First-principles data

Compound; Symmetry; System; Functional; Remark; Mean atomic volume [Å3/atom]; experiment
cubic GaP; -; -; PBEsol+D3(BJ); -; 19.9; volume 20.24 Å³/atom (diffraction)
trigonal Mo7CrN8; P3m1; +3.6% biaxial strain in the (0001) plane; BLYP; -; 10.9; -
orthorhombic TaNbSb2; Imm2; -; SevenNet-0+D3(BJ) (machine-learned potential); doubtful: it relaxed to a cell whose proportions differ from the given one's by over 8%; 20.5; -
tetragonal SnO2; I-42d; -; r2SCAN+D3(BJ)-ATM; -; 21.6; SnO2 (P42/mnm): volume 11.97 Å³/atom (diffraction)
L12 TiNi3; Pm-3m; -; PET-OMat-S (machine-learned potential); -; 11.7; TiNi3 (P63/mmc): volume 11.67 Å³/atom (diffraction)
CuAu-ordered AlGaN2; -; -; PBEsol; -; 10.9; -
Li2CO3; C2/m; -; PBEsol; -; 8.9; Li2CO3 (C2/c): volume 9.73 Å³/atom (diffraction)
tetragonal MgZn3O4; I-42m; +2.4% biaxial strain in the (001) plane; PET-OMAD-S (machine-learned potential); -; 11.9; -